DFT results

According to HSE06, orthorhombic Cd2Ir4MgSi (Amm2) has a calculated band gap of 0.0 eV.

At the HSE06 level, the (10-11) surface plane of AlB2-type chromium diboride (P6/mmm) (3.9 Å thick layer) shows a calculated band gap of 0.0 eV. In the lab, bulk CrB2 (P6/mmm) shows a band gap of 0 eV (a metal, no gap).

At the r2SCAN level, the (1 1 0) surface plane of orthorhombic disodium peroxide (Cmce) (4.3 Å thick layer) shows a calculated band gap of 2.4 eV.

According to HSE06, Cs3KLi2Sb2 (Pm) has a calculated band gap of 1.4 eV.

According to HSEsol, rhombohedral GaIn2Sr4 (R-3m) has a calculated band gap of 0.0 eV.

According to SOGGA, orthorhombic Ni5Ti (Cmmm) has a calculated band gap of 0.0 eV.

At the LDA level, the (001) surface of FeSeS (P213) (13.8 Å film) (remark: doubtful: the result may owe much to the strain of another method's geometry) shows a calculated band gap of 0.4 eV.

At the PBEsol level, tetragonal Ag4Sc5Zn (P4/mmm) shows a calculated band gap of 0.0 eV.